Simulation summary

PBE gives BaSrTi2O6 (space group P4/mmm) (shear strain of +4.5% between the [110] and [001] directions) (remark: doubtful) a hole conductivity effective mass (directional harmonic mean) of 1.203 m_0. PBEsol+D3 gives Janus SnSSe (+2.4% uniaxial deformation along [11-20]) (remark: doubtful: the gap is so narrow that the bands may be inverted) a CBM effective mass of 0.27 m_0. r2SCAN gives ThPt2Si2 (space group I4/mmm) a unit-cell edge length a of 4.258 angstrom, a unit-cell parameter c of 9.906 angstrom, a crystal density of 12.55 g/cm³, a mean nearest-neighbour distance of 2.595 angstrom, a minimum first-shell distance around Th of 3.237 angstrom and a maximum first-shell bond length around thorium of 3.266 angstrom. PBEsol predicts that β-PbO2 (space group P42/mnm) (remark: doubtful: it includes the strain energy of another functional's geometry) has an E_f of -0.90 eV atom⁻¹. Measurements on it find a formation enthalpy of -277 kJ/mol, or -0.957 eV/atom (tetragonal). MACE-MPA-0+D3(BJ) (machine-learned potential) predicts that Ba2BiTaO6 (space group R-3) has an E_f of -2.77 eV atom⁻¹. PBE gives BeGa2O4 (space group P21/m) (+1.2% (001) biaxial strain) a unit-cell edge length a of 7.932 angstrom, a lattice constant b of 3.077 angstrom, a unit-cell parameter c of 7.797 angstrom, a crystal density of 4.282 g/cm³, a mean nearest-neighbour distance of 1.754 angstrom and a minimum first-shell distance around Ga of 1.827 angstrom. PBEsol predicts that KCu3O2 (space group R-3m) (at 2.5 GPa) (remark: doubtful) has a hole conductivity effective mass (directional harmonic mean) of 3.156 m_0. MACE-MPA-0 (machine-learned potential) predicts that CdZnSe2 (space group I-42d) has an elastic constant C44 of 27.05 GPa, a ν_VRH of 0.330, a v_L (polycrystal) of 3.694 km/s, a v_t (polycrystal) of 1.862 km/s and a Debye temperature (elastic) of 207.8 K. SevenNet-0 (machine-learned potential) predicts that Sc2TiBiO6 (space group R3) has an elastic constant C44 of 49.16 GPa, a ν_VRH of 0.342, a v_L (polycrystal) of 5.785 km/s, a v_t (polycrystal) of 2.835 km/s and a Debye temperature (elastic) of 405.6 K. LDA predicts that HfZrI4Cl4 (space group P2) (remark: doubtful: it includes the strain energy of another functional's geometry) has an E_f of -1.66 eV atom⁻¹. r2SCAN predicts that Ag3AsS3 (space group C2/c) (-3% uniaxial deformation along [001]) has a unit-cell edge length a of 12.04 angstrom, a lattice constant b of 6.444 angstrom, a unit-cell parameter c of 16.45 angstrom, a crystal density of 5.446 g/cm³, a mean nearest-neighbour distance of 2.360 angstrom and a minimum first-shell distance around Ag of 2.457 angstrom. Measurements on Ag3AsS3 (C2/c) find a = 12.02, b = 6.262, c = 17.08 Å (structure refinement, on the paper's own axes). Measurements on unstrained Ag3AsS3 (xanthoconite, C2/c) find a density of 5.5 g/cm³. Tersoff (force field) gives Ge (space group Cmcm) (remark: without LO-TO splitting) a highest-frequency Γ mode without LO–TO splitting of 319 cm⁻¹. Measurements on Ge (diamond, Fd-3m) find a highest zone-centre phonon of 300.7 cm⁻¹ (single crystal, 298 K, Raman scattering). PBEsol gives PtPd2NiSi4 (space group Pm) a volume per atom of 14.0 Å³ per atom. PBE predicts that Sc2InAlN4 (space group C2/m) (+0.8% uniaxial deformation along [100]) has a maximum first-shell bond length around indium of 2.313 angstrom and a mean ε_trans of -0.148 %. PBEsol gives PbBi (space group C2/m) (+1% uniaxial strain along [100], other dimensions held) a near-Fermi-level density of states (DOS, window half-width ≈ 0.2 eV) of 0.542 states/eV per atom. PBE gives YSc2In2N5 (space group R3m) (-1.5% (0001) biaxial strain) a lattice strain Δd/d_0 of the (0001) planes of 0.789 %. GFN1-xTB (tight binding) predicts that W3ReS4Se4 (space group P3m1) (remark: doubtful: it relaxed to a cell whose proportions differ from the given one's by over 8%) has a volume per atom of 18.0 Å³ per atom. PBEsol gives In4Sb3P (space group P-43m) a bulk modulus K of 47 GPa. SevenNet-0 (machine-learned potential) predicts that MoCrC2 (space group P-3m1) has an E_f of 0.03 eV atom⁻¹. PBE predicts that Cd2B2O5 (space group P-1) has a maximum first-shell bond length around cadmium of 2.550 angstrom. LDA gives Ba2SrTi3O9 (space group P4mm) a volume per atom of 12.1 Å³ per atom. HSE06@PBE predicts that a sheet of GeSb2Se2Te2 (+2% uniaxial strain in its plane, at right angles to a shortest lattice vector, other dimensions held) has a calculated E_gap of 0.73 eV. PBEsol predicts that BaMg2Pb2 (space group P4/nmm) has a unit-cell edge length a of 4.935 angstrom, a unit-cell parameter c of 12.22 angstrom, a crystal density of 6.699 g/cm³, a mean nearest-neighbour distance of 3.065 angstrom, a minimum first-shell distance around Ba of 3.756 angstrom and a maximum first-shell bond length around barium of 3.941 angstrom. Experimentally, it has a = 5, c = 12.11 Å (diffraction) and a density of 6.5 g/cm³ (CaBe2Ge2 type, measured density). HSE06 predicts that a two-dimensional (2D) nanosheet of Ge2SSe (uniaxial Δa/a_0 = +4%, with a the shortest lattice vector) has a calculated E_gap of 1.35 eV. r2SCAN predicts that Ba2ZrTiO6 (space group P4/mmm) (+1% biaxial strain in the (110) plane) (remark: doubtful) has a hole conductivity effective mass (directional harmonic mean) of 1.377 m_0. PBE predicts that Pt2CoNiSi4 (space group Pm) (remark: doubtful: it includes the strain energy of another functional's geometry) has an E_f of -0.60 eV atom⁻¹. PET-OMat-S (machine-learned potential) predicts that La2O2Te (space group I4/mmm) (-2% biaxial strain in the (001) plane) has a volume per atom of 22.1 Å³ per atom. Measurements on unstrained La2O2Te (I4/mmm) find a volume of 22.13 Å³/atom (diffraction). Stillinger-Weber (force field) gives Hg2ZnSeTe2 (space group I-4m2) a volume per atom of 30.0 Å³ per atom. PET-OMAD-S (machine-learned potential) gives Cs2Ba2Cl5Br (space group Cmmm) a softest optical mode frequency at q = 0 (negative if unstable) of -45.34 cm⁻¹. PET-OMat-S (machine-learned potential) predicts that ZrTa3C4 (space group Pmm2) (remark: without LO-TO splitting) has a highest-frequency Γ mode without LO–TO splitting of 629 cm⁻¹. LDA predicts that a two-dimensional (2D) nanosheet of BiSbSeTe2 (under an in-plane biaxial strain of +4%) has a strain energy E_s of 24.85 meV atom⁻¹ and an average in-plane stress (tensile positive) of 2.972 N/m. SevenNet-l3i5 (machine-learned potential) predicts that K2NiO2 (space group I4/mmm) (-2.4% (001) biaxial strain) has a softest optical mode frequency at q = 0 (negative if unstable) of 97.46 cm⁻¹.